Calculated properties

| Crystal | Symmetry | System | expt. | Method | Remark | Result |
|---|---|---|---|---|---|---|
| Hf₂CdN | Cmcm | - | - | optB88-vdW | - | energy of formation -1.12 eV per atom |
| ordered Mg₀.₂₅Hg₀.₇₅Se₀.₂₅Te₀.₇₅ | R3m | - | - | r²SCAN | - | lowest optical phonon at the zone centre (negative if imaginary) 17.75 cm⁻¹ |
| wurtzite-derived Mg₂PN₃ | - | - | - | r2SCAN+D3(BJ) | - | mean electronic relative permittivity 3.954; long-wavelength refractive index (mean over directions) 1.988 |
| Rb₂H₂Te | C2/c | - | - | PBEsol | - | calculated band gap 3.05 eV |
| ordered CdS₀.₂Te₀.₄Se₀.₄ | P1 | - | - | SCAN | - | calculated band gap 0.92 eV |
| pyrochlore Lu₂V₂O₇ | Fd3̄m | external pressure of 3 GPa | Lu2V2O7 (Fd-3m) at ambient pressure: ordered moment = 0.95 μB (powder, for V, 5 K, SQUID saturation moment per V) | HSE06 | - | largest spin moment on one atom 0.876 μB |
| ferroelectric LiTaO₃ | R3c | - | C44 = 96.8 GPa (trigonal, single crystal), Poisson's ratio = 0.207 (trigonal, 298 K, Hill average of single-crystal elastic constants), longitudinal speed of sound = 6.19 km/s, transverse speed of sound = 3.514 km/s (trigonal, 298 K, Hill average of measured adiabatic single-crystal elastic constants), Debye temperature = 527.6 K (trigonal, 298 K, from elastic constants, Hill average of measured adiabatic single-crystal elastic constants) | PBEsol | - | elastic constant C44 97.53 GPa; highest zone-centre vibration of the computed cell 906.0 cm⁻¹; Poisson's ratio (Hill average) 0.216; longitudinal speed of sound in a polycrystal 5.824 km/s; transverse speed of sound in a polycrystal 3.505 km/s; elastic Debye temperature 526.5 K |
| ordered PbSi₀.₂₅Ge₀.₇₅ | R3m | - | - | MACE-MPA-0 (machine-learned potential) | without LO-TO splitting | top optical phonon 289 cm⁻¹ |
| CaBi₂O₆ | P3̄1m | - | - | PBEsol | doubtful | hole mass (harmonic mean over directions) 3.525 m_e |
| PbZnS₂ | Pmn2₁ | - | - | PET-OMAD-S (machine-learned potential) | without LO-TO splitting | top optical phonon 335 cm⁻¹ |
| BNbO₄ | F4̄3m | - | - | SevenNet-0 (machine-learned potential) | - | bulk modulus 132 GPa |
| Ti₂PtAl₃ | R3̄m | - | - | SevenNet-0 (machine-learned potential) | - | elastic constant C44 55.89 GPa; Poisson's ratio (Hill average) 0.324; longitudinal speed of sound in a polycrystal 5.798 km/s; transverse speed of sound in a polycrystal 2.960 km/s; elastic Debye temperature 393.6 K |
| Nb₃Ir | Pm3̄n | +1% equibiaxial strain in (001), other strain components zero | - | AM05 | - | density of states within about 0.2 eV of the Fermi level 0.669 states/eV per atom; energy relative to the unstrained cell 5.878 meV/atom; mean in-plane stress, positive in tension 5.679 GPa |
| Sc₆AlN₇ | Immm | - | - | HISS | - | lowest optical phonon at the zone centre (negative if imaginary) -95.55 cm⁻¹ |
| Cd₃Zn₃S₅Te | P3m1 | - | - | HSE06 | doubtful: it includes the strain energy of another functional's geometry | energy of formation -0.73 eV per atom |
| isokite (CaMgPO₄F) | - | applied [100]–[010] shear of +3.38% | - | PBEsol | - | energy relative to the unstrained cell 1.085 meV/atom; shear stress 1.334 GPa |
| Ba₂AuCu₂ | R3̄m | - | - | SOGGA | doubtful | density of states within about 0.2 eV of the Fermi level 0.760 states/eV per atom |
| HgInPTe | R3m | -1.5% biaxial strain in the (10-10) plane | - | PET-MAD-S 1.6 (machine-learned potential) | without LO-TO splitting | top optical phonon 303 cm⁻¹ |
| VWO₅ | Amm2 | - | - | r²SCAN | without LO-TO splitting | top optical phonon 829 cm⁻¹ |
| D022-type Ni₃Al | - | - | - | r²SCAN | - | volume 11.0 Å³ per atom |
| Na₃In₃SeS₅ | P31m | external pressure of 1.5 GPa | - | evGW0@r2SCAN | - | calculated band gap 3.29 eV |
| Al4NP3 | Amm2 | - | - | PET-MAD-S 1.6 (machine-learned potential) | - | lowest optical phonon at the zone centre (negative if imaginary) 116.3 cm⁻¹ |
| 1T-TaSe₂ | P3̄m1 | - | TaSe2 (P63/mmc): volume = 21.67 Å³/atom (diffraction) | rVV10 | - | volume 22.8 Å³ per atom |
| ordered GaTe₀.₅Se₀.₅ | P6̄m2 | - | - | PET-OMAD-S+D3(BJ) (machine-learned potential) | - | volume 25.3 Å³ per atom |